Simulation summary

When GaAl2BN4 (Pm) (at 12 GPa) is calculated with GW (G0W0@PBE), the computed band gap is 5.11 eV.
When Hg2NBr (R3m) (at 8 GPa) is calculated with PBE+rVV10L, the computed band gap is 0.00 eV.
When ScGaN2 (R-3m) (-1% biaxial strain in the (0001) plane) is calculated with HSE06, the computed band gap is 2.67 eV.
We ran GW (G0W0@LDA) on cubic BaO$_{3}$Sn (Pm$\bar{3}$m, no. 221) (+1.5% uniaxial strain parallel to [110]) and found that its computed band gap is 2.27 eV. In experiments on unstrained BaO3Sn (cubic perovskite, Pm-3m), the band gap is 2.99 eV (single crystal, 300 K, optical absorption).
When tetragonal BaO$_{2}$ (I4/mmm, no. 139) is calculated with HSE06, the computed band gap is 3.85 eV.
When orthorhombic Cu$_{2}$S$_{2}$Se$_{2}$W (Fmm2, no. 42) (at a pressure of 4 GPa) is calculated with HSEsol, the computed band gap is 1.35 eV.
We ran HSE06 on rhombohedral HgPbTe$_{2}$ (R$\bar{3}$m, no. 166) (at a pressure of 1 GPa) and found that its computed band gap is 0.00 eV.
We ran HSE06 on tetragonal ordered Ba$_{0.5}$Sr$_{0.5}$F$_{2}$ (P4/mmm, no. 123) ((100) in-plane biaxial strain of +1%) and found that its computed band gap is 8.36 eV.
We ran revTPSS on monoclinic Al$_{5}$InN$_{6}$ (Cm, no. 8) ((100) in-plane biaxial strain of +2.4%) and found that its computed band gap is 2.43 eV.
We ran GW (G0W0@PBE) on trigonal CaH$_{2}$O$_{2}$ (P$\bar{3}$m1, no. 164) and found that its computed band gap is 6.82 eV.
We ran SCAN on ζ′-Au$_{5}$Sn (-4.5% uniaxial strain parallel to [1$\bar{1}$00]) and found that its computed band gap is 0.00 eV. Measurements on unstrained Au5Sn (R32) find a band gap of 0 eV (a metal, no gap).
We ran PBE on Cd2AsI (R3m) and found that its computed band gap is 0.00 eV.
We ran RPBE+U on LaGd3S6 (P3m1) and found that its computed band gap is 1.90 eV.
We ran HSE06@PBE on a two-dimensional (2D) nanosheet of Hf$_{3}$S$_{4}$Se$_{2}$ and found that its computed band gap is 1.64 eV.
We ran LDA on tetragonal CaO$_{6}$SnTi$_{2}$ (P4/mmm, no. 123) and found that its computed band gap is 1.59 eV.
We ran TASK on niningerite (MgS) ((111) in-plane biaxial strain of +2.25%) and found that its computed band gap is 4.81 eV.